DFT results

We ran MACE-MPA-0 (machine-learned potential) on Al3P2As in Cm and found that its arithmetic mean of the Voigt and Reuss shear moduli is 39.38 GPa, its isotropic Young's modulus in the Voigt–Reuss–Hill (VRH) scheme is 103.0 GPa, its Hill-averaged Poisson ratio is 0.307, its Vickers hardness (empirical model) is 5.947 GPa, its v_L (polycrystal) is 7.126 km/s and its polycrystalline shear wave velocity is 3.760 km/s.
When VHf3O8 in Pmmm is calculated with PET-OMat-S (machine-learned potential), the arithmetic mean of the Voigt and Reuss shear moduli is 107.6 GPa, the isotropic Young's modulus in the Voigt–Reuss–Hill (VRH) scheme is 283.4 GPa, the Hill-averaged Poisson ratio is 0.317, the v_L (polycrystal) is 6.529 km/s, the polycrystalline shear wave velocity is 3.379 km/s and the Debye temperature derived from elastic moduli is 514.4 K.
When BiCo6InN2 in P4/mmm is calculated with PET-OMat-S (machine-learned potential), the arithmetic mean of the Voigt and Reuss shear moduli is 63.90 GPa, the isotropic Young's modulus in the Voigt–Reuss–Hill (VRH) scheme is 169.8 GPa, the stiffness matrix element C11 is 252.1 GPa, the stiffness matrix element C12 is 117.6 GPa, the stiffness matrix element C13 is 124.5 GPa and the stiffness matrix element C33 is 252.2 GPa.
We ran Stillinger-Weber (force field) on Cd2Hg5Se7 in R3m and found that its arithmetic mean of the Voigt and Reuss shear moduli is 21.93 GPa, its isotropic Young's modulus in the Voigt–Reuss–Hill (VRH) scheme is 57.71 GPa, its stiffness matrix element C11 is 84.22 GPa, its stiffness matrix element C12 is 37.47 GPa, its stiffness matrix element C13 is 34.78 GPa and its stiffness matrix element C33 is 87.00 GPa.
When BiTaK2O6 in P4/mmm is calculated with MACE-MPA-0 (machine-learned potential), the arithmetic mean of the Voigt and Reuss shear moduli is 80.12 GPa, the isotropic Young's modulus in the Voigt–Reuss–Hill (VRH) scheme is 193.7 GPa, the stiffness matrix element C11 is 270.4 GPa, the stiffness matrix element C12 is 42.02 GPa, the stiffness matrix element C13 is 29.42 GPa and the stiffness matrix element C33 is 255.7 GPa.
When GaInAsSb in R3m is calculated with DFT (LDA) (remark: doubtful), the arithmetic mean of the Voigt and Reuss shear moduli is 29.96 GPa, the isotropic Young's modulus in the Voigt–Reuss–Hill (VRH) scheme is 76.59 GPa, the stiffness matrix element C11 is 102.5 GPa, the stiffness matrix element C12 is 39.50 GPa, the stiffness matrix element C13 is 30.09 GPa and the stiffness matrix element C33 is 113.1 GPa.
We ran DFT (LDA) on Pd2NCl in P-4m2 (in the Pt2NCl lattice) and found that its arithmetic mean of the Voigt and Reuss shear moduli is 21.78 GPa, its isotropic Young's modulus in the Voigt–Reuss–Hill (VRH) scheme is 61.83 GPa, its stiffness matrix element C11 is 202.2 GPa, its stiffness matrix element C12 is 54.93 GPa, its stiffness matrix element C13 is 100.1 GPa and its stiffness matrix element C33 is 270.6 GPa.
When B2 RhAl (in the FeRh lattice) is calculated with DFT-PBEsol, the arithmetic mean of the Voigt and Reuss shear moduli is 98.77 GPa, the isotropic Young's modulus in the Voigt–Reuss–Hill (VRH) scheme is 257.1 GPa, the stiffness matrix element C11 is 315.5 GPa, the stiffness matrix element C12 is 166.4 GPa, the stiffness matrix element C44 is 119.3 GPa and the directionally averaged bare plasma frequency is 4.929 eV.
When Al3AgCo2 in Cm is calculated with SevenNet-0 (machine-learned potential), the arithmetic mean of the Voigt and Reuss shear moduli is 45.62 GPa, the isotropic Young's modulus in the Voigt–Reuss–Hill (VRH) scheme is 123.1 GPa, the Hill-averaged Poisson ratio is 0.349, the v_L (polycrystal) is 5.624 km/s, the polycrystalline shear wave velocity is 2.706 km/s and the Debye temperature derived from elastic moduli is 379.2 K.
When Al2AsSb in P3m1 is calculated with DFT-PBEsol, the arithmetic mean of the Voigt and Reuss shear moduli is 31.92 GPa, the isotropic Young's modulus in the Voigt–Reuss–Hill (VRH) scheme is 81.48 GPa, the stiffness matrix element C11 is 107.0 GPa, the stiffness matrix element C12 is 41.24 GPa and the stiffness matrix element C13 is 30.98 GPa.
We ran DFT-PBEsol on wurtzite InN in P63mc and found that its arithmetic mean of the Voigt and Reuss shear moduli is 53.68 GPa, its isotropic Young's modulus in the Voigt–Reuss–Hill (VRH) scheme is 142.2 GPa, its stiffness matrix element C11 is 213.8 GPa, its stiffness matrix element C12 is 106.6 GPa, its stiffness matrix element C13 is 88.07 GPa and its stiffness matrix element C33 is 222.3 GPa. When it is measured, the C12 is 104 GPa (298 K). When InN (P63mc) is measured, the C11 is 225 GPa (film, grazing-incidence inelastic x-ray scattering), the C13 is 108 GPa (film, grazing-incidence inelastic x-ray scattering) and the C33 is 265 GPa (film, grazing-incidence inelastic x-ray scattering).
We ran MACE-MPA-0 (machine-learned potential) on VFeSi2 in P2_1 and found that its arithmetic mean of the Voigt and Reuss shear moduli is 79.13 GPa and its isotropic Young's modulus in the Voigt–Reuss–Hill (VRH) scheme is 203.7 GPa.
When Al2CuRu in P4/mmm is calculated with SevenNet-0 (machine-learned potential), the arithmetic mean of the Voigt and Reuss shear moduli is 39.54 GPa, the isotropic Young's modulus in the Voigt–Reuss–Hill (VRH) scheme is 109.7 GPa, the stiffness matrix element C11 is 227.9 GPa, the stiffness matrix element C12 is 143.8 GPa, the stiffness matrix element C13 is 132.9 GPa and the stiffness matrix element C33 is 197.6 GPa.
When zinc monoselenide (ZnSe) is calculated with DFT-PBE, the arithmetic mean of the Voigt and Reuss shear moduli is 27.42 GPa, the isotropic Young's modulus in the Voigt–Reuss–Hill (VRH) scheme is 70.96 GPa, the Hill-averaged Poisson ratio is 0.294, the v_L (polycrystal) is 4.294 km/s, the polycrystalline shear wave velocity is 2.320 km/s and the Debye temperature derived from elastic moduli is 269.0 K. Measurements on it find a shear modulus of 29.1 GPa, a Young's modulus of 67.2 GPa (cubic), a Poisson's ratio of 0.28 (zinc blende), a longitudinal speed of sound of 4.27 km/s (298 K), a transverse speed of sound of 2.46 km/s and a Debye temperature of 276 K.
When Al2GaAs3 in Imm2 is calculated with PET-OMat-S (machine-learned potential), the arithmetic mean of the Voigt and Reuss shear moduli is 39.75 GPa and the isotropic Young's modulus in the Voigt–Reuss–Hill (VRH) scheme is 98.84 GPa.
We ran MACE-MPA-0 (machine-learned potential) on Al6Cu5Ir in Pmmm and found that its arithmetic mean of the Voigt and Reuss shear moduli is 35.12 GPa, its isotropic Young's modulus in the Voigt–Reuss–Hill (VRH) scheme is 97.08 GPa, its Hill-averaged Poisson ratio is 0.382, its v_L (polycrystal) is 5.128 km/s, its polycrystalline shear wave velocity is 2.238 km/s and its Debye temperature derived from elastic moduli is 317.9 K.
We ran PET-OMat-S (machine-learned potential) on hcp aluminium in P6_3/mmc and found that its arithmetic mean of the Voigt and Reuss shear moduli is 13.66 GPa, its isotropic Young's modulus in the Voigt–Reuss–Hill (VRH) scheme is 38.67 GPa, its stiffness matrix element C11 is 121.7 GPa, its stiffness matrix element C12 is 69.34 GPa, its stiffness matrix element C13 is 53.03 GPa and its stiffness matrix element C33 is 97.93 GPa. Experiment gives Al (fcc, Fm-3m) a shear modulus of 26 GPa and a Young's modulus of 72 GPa (293 K).
When TaLi2SbO6 in R3 is calculated with PET-OMat-S (machine-learned potential), the arithmetic mean of the Voigt and Reuss shear moduli is 106.8 GPa, the isotropic Young's modulus in the Voigt–Reuss–Hill (VRH) scheme is 255.8 GPa, the stiffness matrix element C11 is 257.9 GPa, the stiffness matrix element C12 is 45.01 GPa, the stiffness matrix element C13 is 96.79 GPa and the stiffness matrix element C33 is 286.1 GPa.
We ran PET-OMat-S (machine-learned potential) on BiInPd4 in P-6m2 and found that its arithmetic mean of the Voigt and Reuss shear moduli is 18.26 GPa, its isotropic Young's modulus in the Voigt–Reuss–Hill (VRH) scheme is 52.08 GPa, its stiffness matrix element C11 is 163.6 GPa, its stiffness matrix element C12 is 126.8 GPa, its stiffness matrix element C13 is 71.10 GPa and its stiffness matrix element C33 is 191.8 GPa.
We ran DFT-PBEsol on SnZrSr2O6 in Fm-3m and found that its arithmetic mean of the Voigt and Reuss shear moduli is 91.82 GPa, its isotropic Young's modulus in the Voigt–Reuss–Hill (VRH) scheme is 231.7 GPa, its stiffness matrix element C11 is 319.5 GPa, its stiffness matrix element C12 is 83.60 GPa and its stiffness matrix element C44 is 77.60 GPa.
When YSc2N3 in C2/m is calculated with PET-OMat-S (machine-learned potential), the arithmetic mean of the Voigt and Reuss shear moduli is 133.2 GPa, the isotropic Young's modulus in the Voigt–Reuss–Hill (VRH) scheme is 319.1 GPa, the Hill-averaged Poisson ratio is 0.198, the v_L (polycrystal) is 8.538 km/s, the polycrystalline shear wave velocity is 5.240 km/s and the Debye temperature derived from elastic moduli is 740.0 K.
We ran MACE-MPA-0 (machine-learned potential) on Zr5Hf3N8 in P-6m2 (ordered P-6m2 structure with 38% unlike-atom pairs) and found that its arithmetic mean of the Voigt and Reuss shear moduli is 147.1 GPa, its isotropic Young's modulus in the Voigt–Reuss–Hill (VRH) scheme is 367.5 GPa, its total energy with respect to the P3m1-ordered phase is -2.210 meV per atom, its Hill-averaged Poisson ratio is 0.249, its v_L (polycrystal) is 6.801 km/s and its polycrystalline shear wave velocity is 3.932 km/s.
We ran DFT-PBE on CuNa2SbI6 in P4/m (remark: doubtful) and found that its arithmetic mean of the Voigt and Reuss shear moduli is 6.47 GPa, its isotropic Young's modulus in the Voigt–Reuss–Hill (VRH) scheme is 17.60 GPa, its stiffness matrix element C11 is 25.75 GPa, its stiffness matrix element C12 is 18.54 GPa, its stiffness matrix element C13 is 14.80 GPa and its stiffness matrix element C33 is 43.70 GPa.
We ran MACE-MPA-0 (machine-learned potential) on MgCaZnO3 in P3m1 and found that its arithmetic mean of the Voigt and Reuss shear moduli is 13.44 GPa, its isotropic Young's modulus in the Voigt–Reuss–Hill (VRH) scheme is 38.43 GPa, its stiffness matrix element C11 is 135.7 GPa, its stiffness matrix element C12 is 75.37 GPa, its stiffness matrix element C13 is 57.74 GPa and its stiffness matrix element C33 is 169.6 GPa.
We ran DFT-PBE on HgZn3Se2Te2 in P3m1 (remark: doubtful) and found that its arithmetic mean of the Voigt and Reuss shear moduli is 16.80 GPa, its isotropic Young's modulus in the Voigt–Reuss–Hill (VRH) scheme is 44.79 GPa, its stiffness matrix element C11 is 64.00 GPa, its stiffness matrix element C12 is 37.53 GPa, its stiffness matrix element C13 is 27.47 GPa and its stiffness matrix element C33 is 90.15 GPa.
When Ge2ZrSnO6 in P4/mmm is calculated with DFT (LDA), the arithmetic mean of the Voigt and Reuss shear moduli is 75.03 GPa, the isotropic Young's modulus in the Voigt–Reuss–Hill (VRH) scheme is 197.9 GPa, the stiffness matrix element C11 is 281.5 GPa, the stiffness matrix element C12 is 176.3 GPa and the stiffness matrix element C13 is 95.71 GPa.
When Al2InSb3 in P3m1 is calculated with BLYP+D3, the arithmetic mean of the Voigt and Reuss shear moduli is 27.30 GPa, the isotropic Young's modulus in the Voigt–Reuss–Hill (VRH) scheme is 68.39 GPa, the stiffness matrix element C11 is 88.05 GPa, the stiffness matrix element C12 is 28.09 GPa and the stiffness matrix element C13 is 21.99 GPa.
When Mn3AsC in Pm-3m is calculated with MACE-MPA-0 (machine-learned potential) (remark: not the ground state), the arithmetic mean of the Voigt and Reuss shear moduli is 58.87 GPa, the isotropic Young's modulus in the Voigt–Reuss–Hill (VRH) scheme is 140.3 GPa, the stiffness matrix element C11 is 173.1 GPa, the stiffness matrix element C12 is 27.14 GPa, the stiffness matrix element C44 is 50.98 GPa and the Hill-averaged Poisson ratio is 0.192.
When Mn in Fm-3m is calculated with PET-OMat-S (machine-learned potential), the arithmetic mean of the Voigt and Reuss shear moduli is 60.38 GPa, the isotropic Young's modulus in the Voigt–Reuss–Hill (VRH) scheme is 142.9 GPa, the stiffness matrix element C11 is 96.48 GPa, the stiffness matrix element C12 is 64.69 GPa, the stiffness matrix element C44 is 134.4 GPa and the Hill-averaged Poisson ratio is 0.184. As measured, Mn (I-43m) has a shear modulus of 80 GPa and a Young's modulus of 191 GPa (293 K, annealed). As measured, Mn (cubic) has a Poisson's ratio of 0.24.
When CuAgAl2 in P-6m2 is calculated with EAM (force field) (remark: doubtful: it relaxed to a cell whose proportions differ from the given one's by over 8%), the arithmetic mean of the Voigt and Reuss shear moduli is 30.33 GPa, the isotropic Young's modulus in the Voigt–Reuss–Hill (VRH) scheme is 83.03 GPa, the stiffness matrix element C11 is 168.1 GPa, the stiffness matrix element C12 is 99.33 GPa, the stiffness matrix element C13 is 72.12 GPa and the stiffness matrix element C33 is 139.6 GPa.
When zirconium silicon telluride (ZrSiTe) in P4/nmm is calculated with PBE+D3(BJ) (remark: doubtful), the arithmetic mean of the Voigt and Reuss shear moduli is 63.63 GPa, the isotropic Young's modulus in the Voigt–Reuss–Hill (VRH) scheme is 153.7 GPa, the stiffness matrix element C11 is 203.9 GPa, the stiffness matrix element C12 is 55.12 GPa, the stiffness matrix element C13 is 66.67 GPa and the stiffness matrix element C33 is 82.14 GPa.
We ran DFT-PBE on Ge3S2Se in P-3m1 and found that its arithmetic mean of the Voigt and Reuss shear moduli is 46.32 GPa, its isotropic Young's modulus in the Voigt–Reuss–Hill (VRH) scheme is 110.8 GPa, its stiffness matrix element C11 is 118.5 GPa, its stiffness matrix element C12 is 25.26 GPa, its stiffness matrix element C13 is 38.89 GPa and its stiffness matrix element C33 is 104.8 GPa.